DFT results

When WSn2 (Fddd, #70) is calculated with HSE06, the volume is 20.6 Å³ per atom.
When NiAuAgSn2 (P3m1, #156) is calculated with OFR2, the volume is 19.0 Å³ per atom.
We ran SCAN+rVV10 on NpAl3 (Pm-3m) (+4.5% uniaxial strain along [110]) (remark: not the ground state) and found that its volume is 19.1 Å³ per atom.
When Sr2CaPBi (P4/mmm) (at 3 GPa) is calculated with r2SCAN, the volume is 33.5 Å³ per atom.
As measured, unstrained MoB (I41/amd) has a volume of 10.23 Å³/atom (diffraction). When beta-MoB (Cmcm) (+0.8% uniaxial strain along [010]) is calculated with r2SCAN, the volume is 10.3 Å³ per atom.
As measured, AgAlSe2 (I-42d) has a volume of 23.83 Å³/atom (diffraction). When chalcopyrite silver aluminum selenide (I-42d, #122) is calculated with PBEsol, the volume is 24.1 Å³ per atom.
We ran PBEsol on MnRuZnGa (F-43m) (spins parallel) and found that its volume is 13.1 Å³ per atom.
We ran SevenNet-0 (machine-learned potential) on VIrCoSn (F-43m, #216) and found that its volume is 14.9 Å³ per atom.
When Ti4AuAsN2 (P-6m2, #187) is calculated with MACE-MPA-0 (machine-learned potential), the volume is 13.3 Å³ per atom.
Experimentally, unstrained HfGeO4 (I41/a) has a volume of 10.34 Å³/atom (diffraction). We ran r2SCAN on scheelite hafnium germanate (+2.4% biaxial strain in the (110) plane) and found that its volume is 10.6 Å³ per atom.
We ran revTPSS on Al3BAs4 (R3m, #160) and found that its volume is 20.7 Å³ per atom.
In the lab, TiCo3 (Pm-3m) shows a volume of 11.80 Å³/atom (diffraction). When TiCo3 (I4/mmm, #139) is calculated with TM, the volume is 11.5 Å³ per atom.
When Sc4PdCu2Ga (R-3m, #166) (-1% biaxial strain in the (11-20) plane) is calculated with PBEsol, the volume is 17.0 Å³ per atom.
We ran r2SCAN on PbSn2ZnTe4 (Pmm2) and found that its volume is 32.0 Å³ per atom.
We ran PBEsol on Y3C (R-3m, #166) (at 1.5 GPa) and found that its volume is 23.9 Å³ per atom.
We ran r2SCAN on Mn2Ru2PdPt5Ni6 (Fmm2) and found that its volume is 13.5 Å³ per atom.